At the HSE12s level, NbTa2AsB2 (Amm2, orthorhombic) shows a calculated band gap of 0.00 eV. According to DFT (LDA), ZrAl2O5 (Cmcm, orthorhombic) has a calculated band gap of 4.70 eV. At the hybrid DFT (HSE06) level, SrCo2In2 (I4/mmm) shows a calculated band gap of 0.00 eV. At the DFT (r2SCAN) level, silver aluminum sulfide (R-3m, rhombohedral) (-1% biaxial strain parallel to (0001)) shows a calculated band gap of 2.06 eV. Experiment gives unstrained AgAlS2 (chalcopyrite, I-42d) a band gap of 3.13 eV. At the hybrid DFT (HSE06) level, ScNbO4 (C2/m) (+2.4% biaxial strain in the (001) plane, other dimensions held) shows a calculated band gap of 4.79 eV. In experiments on unstrained ScNbO4 (monoclinic wolframite-type, P2/c), the band gap is 4.8 eV (powder, UV-vis diffuse reflectance). At the hybrid DFT (HSE06) level, kesterite copper cadmium germanium sulfide shows a calculated band gap of 1.68 eV. As measured, Cu2CdGeS4 (orthorhombic, Pmn21) has a band gap of 2.05 eV. According to r2SCAN+SOC, Cu3O (P-31m, trigonal) has a calculated band gap of 0.00 eV. At the PBE0-1/3 level, SnPbSSe (R3m, rhombohedral) (+0.8% biaxial strain parallel to (0001)) shows a calculated band gap of 1.02 eV. According to optB86b-vdW, K3InBr4 (I4/mmm) has a calculated band gap of 2.46 eV. According to PBEsol+D3, Zn5MgS3Se3 (P3m1, trigonal) has a calculated band gap of 1.65 eV. According to DFT (LDA), Hg5CdS2Se4 (P1, triclinic) has a calculated band gap of 0.00 eV. According to hybrid DFT (HSE06), Co4V4SiGe3 (P-43m, cubic) (at a pressure of 4 GPa) has a calculated band gap of 1.58 eV. According to HSE06+D3(BJ), Pt2VS6 (C2/m, monoclinic) (constrained to the SnPt2S6 lattice) has a calculated band gap of 0.00 eV. According to PBEsol+SOC, AuRb2H5 (I4mm, tetragonal) (constrained to the Cs2AuH5 lattice) has a calculated band gap of 1.81 eV. According to GW (G0W0@PBE), Ti2Pt2InBi (I-42d) has a calculated band gap of 0.88 eV. According to r2SCAN+D3(BJ), aluminum sulfide (C2/m, monoclinic) (under biaxial strain of -3% in the (001) plane, other dimensions fixed) has a calculated band gap of 2.67 eV. In experiments on unstrained Al2S3 (wurtzite), the band gap is 4.1 eV (298 K).